## NaCl-type lanthanum monoselenide
PET-OMat-S (machine-learned potential) results
volume: 28.4 Å³/atom
observed: volume 27.82 Å³/atom (diffraction)

## orthorhombic IrPdGe₂ (Pmn2₁)
r2SCAN meta-GGA results
formation energy: -0.41 eV/atom

## hexagonal Zn₇Al (P6̄m2), Cd_Zn (site 3 of 3), site fraction 1/21
DFT-LDA results
density of states within about 0.4 eV of the Fermi level: 0.224 states/eV per atom

## (112̄0) rhombohedral K₄ZnSb₂ surface (R3̄m), 14.8 Å thick film
HSE06 hybrid DFT results
mean distance to the nearest neighbour: 3.067 Å
distance between the film's outermost nuclei: 12.04 Å
shortest distance between two atoms: 2.489 Å

## 1T-titanium disulphide, Lu_Ti, site fraction 1/9
r2SCAN+D3(BJ) results
substitution energy: -0.17 eV

## tetragonal FeCu₄S₄ (I4̄2m), Mn_Fe, site fraction 1/4
r2SCAN meta-GGA results
lattice constant a: 5.338 Å
lattice constant c: 10.54 Å
mean distance from the doped site to its 4 nearest neighbours: 2.305 Å
change in volume per atom: 0.272 %

## V3Te (Pm-3n)
optB88-vdW results
density of states within about 0.4 eV of the Fermi level: 0.677 states/eV per atom

## tetragonal UCoGa₅ (P4/mmm), neutral U_Co, 28-atom supercell, referenced to the pure elements
r2SCAN meta-GGA results
remark: doubtful: it includes the strain energy of another functional's geometry
formation energy: 3.87 eV

## SmOF (Pnma), (010) surface, 3.7 Å film
r2SCAN meta-GGA results
surface energy: 0.67 J/m2

## Ca₂AgAuAs₂, (112̄0)-oriented film, ≈9 Å thick, Ag → Cu substitution at the outermost Ag sites
DFT (PBEsol) results
mean distance to the nearest neighbour: 2.595 Å
height between the outermost atoms: 7.048 Å
distance from a replaced site to the nearest atom of the rest of the film: 2.306 Å

## HfSn4SSe9, Al substituting for Sn (site 2 of 4) in a sheet, 12.5% Al
HISS results
remark: doubtful
work function: 6.73 eV

## MnP-type NiSi (Pnma), (001) surface, 13.8 Å film
DFT-LDA results
work function: 4.70 eV
observed: NiSi (Pnma): work function 4.82 eV

## orthorhombic CuRhSnSe₄ (Imma), Ti_Rh, site fraction 1/4
DFT (PBEsol) results
remark: doubtful: the moment doesn't fit the electron count, so bands are partly filled on this k-mesh
net spin moment of the cell: 0.669 μB
largest spin moment on one atom: 0.488 μB

## tetragonal MgZr₃Ti₂ (P4/mmm), Mn_Mg, site fraction 1/4
HSE06 hybrid DFT results
remark: doubtful: it includes the strain energy of another functional's geometry
substitution energy: 0.49 eV

## orthorhombic GeCu₂O₄ (Fddd), W_Ge, site fraction 1/4
HSE06 hybrid DFT results
calculated widest gap near the Fermi level: 2.489 eV
calculated gap between filled and empty levels: 0.108 eV
net spin moment of the cell: 0.000 μB
largest spin moment on one atom: 0.692 μB

## (112̄0) rhombohedral Co₂NiAl surface (R3m), 5.1 Å thick film
r2SCAN meta-GGA results
work function: 4.33 eV

## palladium monoselenide, (112̄0)-oriented film, ≈11 Å thick, Se → Te substitution at the outermost Se sites
mBEEF results
work function: 4.98 eV

## NiPd3Cu2Sn2 (Pmmm)
MACE-MPA-0 (machine-learned potential) results
formation energy: -0.28 eV/atom

## orthorhombic La₂PtCu₃Al₄ (C222), Sn_Al (site 2 of 3), site fraction 1/12
DFT (PBEsol) results
density of states within about 0.4 eV of the Fermi level: 0.617 states/eV per atom

## orthorhombic Al₂BAs₃ (Imm2), neutral Va_As (next to 1 B), 30-atom supercell, referenced to the pure elements
DFT (PBEsol) results
formation energy: 3.07 eV

## (010) monoclinic Na₂CrF₄ surface (P2₁/c), 9.4 Å thick film
DFT (PBEsol) results
electron affinity: 1.58 eV

## rhombohedral YHBrI (R3m), neutral Yᵢ, periodic cell with 28 atoms
r2SCAN+D3(BJ) results
largest shift of a host atom: 0.639 Å

## orthorhombic Hf₂ZrNi₃Ga₃ (Amm2)
r2SCAN meta-GGA results
density: 10.09 g/cm³
mean distance to the nearest neighbour: 2.550 Å
lattice constant a: 3.396 Å
lattice constant b: 11.86 Å
lattice constant c: 6.811 Å
mean distance from Hf to its 11 nearest neighbours: 2.816 Å

## (100) tetragonal SrMg₂PtIn surface (I4mm), 10.9 Å thick film
r2SCAN meta-GGA results
density of states within about 0.2 eV of the Fermi level: 0.533 states/eV per atom

## tetragonal HfZr₁₂Al₃ (P4/mmm), neutral Va_Zr (site 2 of 5), 32-atom supercell, referenced to the pure elements
rMS-RPBEl results
remark: doubtful: it includes the strain energy of another functional's geometry
formation energy: 2.05 eV

## (112̄0) rhombohedral FeIr₂Pd surface (R3̄m), 6.7 Å thick film
r2SCAN meta-GGA results
remark: doubtful
work function: 4.60 eV

## Y5CS5 (P-1), neutral C interstitial, 33-atom cell
r2SCAN meta-GGA results
largest shift of a host atom: 0.660 Å

## (010) monoclinic Pb₄SnS₂Se₃ surface (Cm), 4.2 Å thick film
r2SCAN meta-GGA results
mean distance to the nearest neighbour: 2.735 Å
distance between the film's outermost nuclei: 2.229 Å
shortest distance between two atoms: 2.630 Å

## (110) tetragonal WFe₅Al₄ surface (P4/mmm), 8.1 Å thick film
r2SCAN meta-GGA results
density of states within about 0.2 eV of the Fermi level: 0.505 states/eV per atom
spin polarisation near the Fermi level: -17.50 %
largest spin moment on one atom: 2.724 μB

## (110) tetragonal Fe₂Co surface (I4/mmm), 7.9 Å thick film
r2SCAN meta-GGA results
work function: 4.89 eV

## Sc3Rh2PdGa3 (P31m), neutral Ga-on-Rh antisite, 27-atom cell, from the pure elements
r2SCAN meta-GGA results
formation energy: 0.56 eV

## Sc2TiInO (P4/mmm)
r2SCAN meta-GGA results
lattice constant a: 4.518 Å
lattice constant c: 4.095 Å